## KMnO4 (space group #121)
r²SCAN+U results
atomic volume: 17.6 A^3/atom
observed: KMnO4 (Pnma): volume = 16.20 Å³/atom (diffraction)

## CsCl-type LuRh
r²SCAN+rVV10 results
atomic volume: 18.3 A^3/atom
observed: volume = 18.50 Å³/atom (diffraction)

## YTaC2 (space group Pnma)
r²SCAN results
atomic volume: 13.9 A^3/atom

## Mg2Sb2Sr (space group #164)
r²SCAN results
atomic volume: 30.4 A^3/atom
observed: volume = 29.96 Å³/atom (diffraction)

## Ba5Al9H (space group P1), no spin
r²SCAN results
atomic volume: 26.1 A^3/atom

## β-Li3O4P (space group #31)
r²SCAN+rVV10 results
atomic volume: 9.5 A^3/atom
observed: volume = 9.72 Å³/atom (diffraction)

## Ag2KS4Ta (space group #121)
r²SCAN+rVV10 results
atomic volume: 22.0 A^3/atom

## CSn2Zr2 (space group #164)
r²SCAN results
atomic volume: 20.2 A^3/atom

## Ac2I2Pb (space group #166)
rev-vdW-DF2 results
atomic volume: 43.9 A^3/atom

## B2Pa (space group #191)
GGA-PBE results
atomic volume: 12.0 A^3/atom

## MgPdPt (space group Pnma)
r²SCAN results
atomic volume: 15.3 A^3/atom

## K2O4Zn3 (space group #15)
r²SCAN+rVV10 results
atomic volume: 14.2 A^3/atom

## CuAl2-type BMo2
r²SCAN results
atomic volume: 12.2 A^3/atom
observed: volume = 12.15 Å³/atom (diffraction)

## Li2Ca2O3 (space group R-3m)
r²SCAN results
atomic volume: 11.4 A^3/atom

## Al20Mg2Sc (space group #38)
r²SCAN results
atomic volume: 16.6 A^3/atom

## Ge4Mg2O18TeZn5 (space group #143)
GGA-PBEsol results
atomic volume: 10.1 A^3/atom

## As2Be2Ca (space group #164)
r²SCAN+rVV10 results
atomic volume: 17.5 A^3/atom

## F8HgPb3 (space group #221)
r²SCAN results
atomic volume: 16.4 A^3/atom

## HfNi2Si3 (space group #139)
r²SCAN results
atomic volume: 13.8 A^3/atom

## BaGeHIn (space group #156)
r²SCAN+rVV10 results
atomic volume: 23.5 A^3/atom

## INbO6 (space group #148)
r²SCAN results
atomic volume: 12.4 A^3/atom

## O5Pb2Te (space group #15)
r²SCAN results
atomic volume: 14.8 A^3/atom
observed: volume = 14.66 Å³/atom (diffraction)

## BiZnO2Cl (space group Pmmn)
r²SCAN+D4 results
atomic volume: 17.3 A^3/atom

## 1T-CS2Ta2 (space group #164)
r²SCAN+rVV10 results
atomic volume: 16.0 A^3/atom

## BaCa3O9Ti2 (space group #26)
r²SCAN results
atomic volume: 12.9 A^3/atom

## Ca3Ga3O14Si2Ta (space group #150)
r²SCAN results
atomic volume: 12.3 A^3/atom
observed: volume = 12.35 Å³/atom (diffraction)

## Y2CAt2 (space group R-3m)
r²SCAN+rVV10 results
atomic volume: 28.3 A^3/atom

## Na3O4V (space group #218)
r²SCAN results
atomic volume: 13.8 A^3/atom

## DyFe2Si2 (space group #139)
r²SCAN results
atomic volume: 15.5 A^3/atom

## Ge2LaNi2 (space group #139)
GGA-PBEsol results
atomic volume: 16.9 A^3/atom

## BPt3Re (space group #164)
GGA-PBEsol results
atomic volume: 13.2 A^3/atom

## AuNbPt (space group #129)
r²SCAN results
atomic volume: 16.7 A^3/atom